PBEsol gives Ag1 Al2 Ga1 Ir2 Ti3 (Amm2) a volume of 15.2 Å3/atom.
rVV10 gives BiTlSe3 (R3m) a volume of 28.9 Å3/atom.
PBEsol predicts that löllingite (FeAs2) (at 4 gigapascals) has a volume of 14.4 Å3/atom. Experimentally, FeAs2 (Pnnm) at ambient pressure has a volume of 15.24 Å³/atom (diffraction).
PET-OMat-S (machine-learned potential) predicts that Al1 In2 Sr2 Zn1 (P1) has a volume of 27.5 Å3/atom.